| Crystal | Space group | System | experimental value | Theory | Remark | Calculated electronic band gap [eV] |
|---|---|---|---|---|---|---|
| melonite (NiTe<sub>2</sub>) | - | -1.5% (10-10) biaxial strain | unstrained NiTe2 (P-3m1): band gap = 0 eV (a metal, no gap) | LDA | - | 0.0 |
| CaSrSn2O6 | P4/mmm | - | - | revTPSS | - | 1.8 |
| HfVSe<sub>4</sub> | P-3m1, no. 164 | -2% (0001) biaxial strain | - | PBE | - | 0.0 |
| WMo<sub>6</sub> | Fmmm, no. 69 | biaxially strained by -3% in the (010) plane, cell otherwise fixed | - | PBEsol | - | 0.0 |
| HfZr2TiN2 | Amm2 | - | - | PBE | - | 0.0 |
| In<sub>3</sub>Cu<sub>5</sub>O<sub>4</sub> | C2, no. 5 | biaxially strained by +2% in the (001) plane, cell otherwise fixed | - | vdW-DF-cx | - | 0.2 |
| BaZnPF | P4/nmm, no. 129 | - | - | PBE | - | 0.4 |
| WSSe | - | 2D sheet | - | PBEsol | - | 1.8 |
| CdI2-type MnI<sub>2</sub> | - | P = 4 GPa | MnI2 (P-3m1): band gap = 4.4 eV (film, 1 layer, scanning tunnelling microscopy and spectroscopy) | r2SCAN | not the ground state | 1.5 |
| ScAgSTe | Pmm2 | - | - | PBEsol | doubtful: the gap is so narrow that the bands may be crossed or inverted | 0.1 |
| rutile SnO<sub>2</sub> | - | uniaxially strained by -1% along [100] | unstrained SnO2 (P42/mnm): band gap = 3.5 eV (approximate) | PBEsol | - | 0.9 |
| Ba<sub>3</sub>Ti<sub>3</sub>O<sub>8</sub> | C2/m, no. 12 | - | - | PBE | - | 0.0 |
| ZrTaNb<sub>2</sub>N<sub>4</sub> | Pmm2, no. 25 | -1% (001) biaxial strain | - | r2SCAN | - | 0.0 |
| rhombohedral double perovskite Ba<sub>2</sub>BiTaO<sub>6</sub> | - | +1.6% (0001) biaxial strain | Ba2BiTaO6 (R-3): band gap = 3.2 eV (film, 40 nm, optical absorption) | B3LYP+D3(BJ)-ATM | - | 4.0 |
| CsAgF<sub>3</sub> | I4/mcm, no. 140 | biaxially strained by +2.4% in the (001) plane, cell otherwise fixed | - | PBEsol | - | 0.0 |
| hexagonal-diamond Ge | - | - | - | r2SCAN | doubtful: so small a gap may close between the k-points | 0.1 |
| NiAs-type NiTe | P63/mmc | -0.5% biaxial strain in the (0001) plane | - | PBEsol | - | 0.0 |
| BiSb<sub>5</sub>Se<sub>9</sub> | - | 2D sheet, +0.8% in-plane uniaxial strain perpendicular to the shortest lattice vector | - | HSE06@PBE | - | 1.0 |
| Ti4Cr4CN7 | Amm2 | - | - | PBE | - | 0.0 |
| Sc<sub>2</sub>CO | R3m, no. 160 | - | - | HSE06 | - | 1.9 |
| PdSe2 | Pa-3 | -0.5% biaxial strain in the (111) plane | PdSe2 (orthorhombic, Pbca): band gap = 0.4 eV (polycrystal, thermal gap, p-type) | PBEsol | - | 0.0 |
| SnGeSi2O8 | P1 | +1.5% biaxial strain in the (001) plane | - | HSE06@PBE | - | 4.9 |
| PtPdSi<sub>2</sub> | Pmn2<sub>1</sub>, no. 31 | biaxially strained by +2.4% in the (100) plane, cell otherwise fixed | - | SCAN | - | 0.0 |
| KCu2Se2 | I4/mmm | at 1.5 GPa | - | PBEsol | - | 0.0 |
| MgGeSb<sub>2</sub> | R-3m, no. 166 | - | - | r2SCAN | - | 0.0 |
| ScInN2 | R-3m | +0.75% uniaxial strain along [0001] | - | PBE | - | 1.8 |
| CrMoN<sub>2</sub> | P-3m1, no. 164 | P-3m1 chemical order, 62% hetero-pairs | - | r2SCAN | doubtful | 0.0 |
| HfSiC<sub>2</sub> | R3m, no. 160 | - | - | PBE0 | - | 2.7 |
| GeSi<sub>2</sub> | Cm, no. 8 | - | - | PBE | - | 0.6 |
| ordered Sc<sub>0.5</sub>Al<sub>0.5</sub>N | P4/mmm, no. 123 | uniaxially strained by -1% along [100] | - | GW (G0W0 from PBE) | - | 1.7 |
| Cd<sub>2</sub>GeSiO<sub>6</sub> | R3, no. 146 | - | - | RPBE | - | 2.2 |
| ordered W<sub>0.5</sub>Mo<sub>0.5</sub>S<sub>2</sub> | P-6m2, no. 187 | +1.5% (0001) biaxial strain | unstrained W0.5Mo0.5S2 (alloy, P63/mmc): band gap = 1.4 eV (photoluminescence at ambient conditions) | GW (G0W0 from PBE) | - | 1.2 |